How well do first-principles methods describe BiTeCl (P63mc)?

### Bulk modulus
| source | value | notes |
|---|---|---|
| expt. | 29 GPa | hexagonal layered low-pressure phase, high-pressure powder XRD |
| r2SCAN+rVV10 | 23.5 GPa | calculated |

### Formation energy
| source | value | notes |
|---|---|---|
| expt. | -165.2 kJ/mol, or -0.5709 eV/atom | formation enthalpy, 298 K, from decomposition vapour pressure data |
| expt. | -165 kJ/mol, or -0.571 eV per atom | formation enthalpy, give or take 0.023, at 298 K, from vapour pressures |
| r2SCAN+D3(BJ) | -0.707 eV/atom | calculated |
| vdW-DF-cx | -0.638 eV/atom | calculated |
| PBE0 | -0.638 eV/atom | calculated |
| PBE+D3 | -0.641 eV/atom | calculated |
| DFT-LDA | -0.654 eV/atom | calculated |
| GGA-PBE | -0.626 eV/atom | calculated |
| HSE06+D3 | -0.638 eV/atom | calculated |
| HSE06 hybrid DFT | -0.631 eV/atom | calculated |
| B3LYP | -0.633 eV/atom | calculated |
| r2SCAN meta-GGA | -0.696 eV/atom | calculated |
| PET-OMAD-S+D3(BJ) (machine-learned potential) | -0.61 eV/atom | calculated |
| vdW-DF2 | -0.704 eV/atom | calculated |
| GGA-PBEsol | -0.603 eV/atom | calculated |
| SevenNet-0+D3(BJ) (machine-learned potential) | -0.671 eV/atom | calculated |

### Lattice constant a
| source | value | notes |
|---|---|---|
| expt. | 4.241 Å | - |
| expt. | 4.245 Å | hexagonal layered low-pressure phase, single crystal, single-crystal XRD |
| GGA-PBEsol | 4.229 Å | calculated |
| r2SCAN meta-GGA | 4.285 Å | calculated |
| GGA-PBE | 4.305 Å | calculated |
| HSE06 hybrid DFT | 4.267 Å | calculated |
| PBE0 | 4.276 Å | calculated |
| DFT-LDA | 4.202 Å | calculated |
| r2SCAN+D3 | 4.262 Å | calculated |
| BEEF-vdW | 4.341 Å | calculated |
| RPBE | 4.366 Å | calculated |
| SCAN | 4.259 Å | calculated |
| MS2 | 4.239 Å | calculated |
| LAK | 4.396 Å | calculated |
| r2SCAN+D4 | 4.268 Å | calculated |
| r2SCANh | 4.281 Å | calculated |

### Band gap
| source | value | notes |
|---|---|---|
| expt. | 0.7 eV | polar hexagonal layered, optical spectroscopy |
| GW (G0W0 from PBEsol) | 1.71 eV | calculated |
| r2SCAN meta-GGA | 1.62 eV | calculated |
| GGA-PBE | 1.50 eV | calculated |
| mBJ, on the r2SCAN+rVV10 structure | 1.79 eV | calculated |
| HSE06 hybrid DFT | 1.81 eV | calculated |
| r2SCANh, on the r2SCAN+rVV10 structure | 1.95 eV | calculated |
| PBE0 | 2.38 eV | calculated |
| GW (G0W0 from LDA) | 1.75 eV | calculated |
| G0W0 from PBE, on the r2SCAN+rVV10 structure | 1.94 eV | calculated |
| revPBE+D3 | 1.22 eV | calculated |
| DFT-LDA | 1.06 eV | calculated |
| PBE0, on the r2SCAN+rVV10 structure | 2.42 eV | calculated |
| HSE06, corrected for spin-orbit coupling | 1.03 eV | calculated |
| GW (G0W0 from PBE) | 1.83 eV | calculated |

### Lattice constant c
| source | value | notes |
|---|---|---|
| expt. | 12.39 Å | hexagonal layered BiTeCl, x-ray powder diffraction |
| DFT-LDA | 12.1 Å | calculated |
| PBE+D3(BJ) | 12.45 Å | calculated |
| r2SCAN+D3(BJ) | 12.62 Å | calculated |
| GGA-PBEsol | 12.68 Å | calculated |
| r2SCAN meta-GGA | 13.11 Å | calculated |
| GGA-PBE | 13.98 Å | calculated |
| HSE06 hybrid DFT | 13.69 Å | calculated |
| PBE+D3 | 12.47 Å | calculated |
| rev-vdW-DF2 | 12.56 Å | calculated |
| r2SCAN-L | 13.03 Å | calculated |
| r2SCAN0 | 13.07 Å | calculated |
| HSE06+D3 | 12.21 Å | calculated |
| PBE0 | 13.69 Å | calculated |
| r2SCAN+D3 | 12.64 Å | calculated |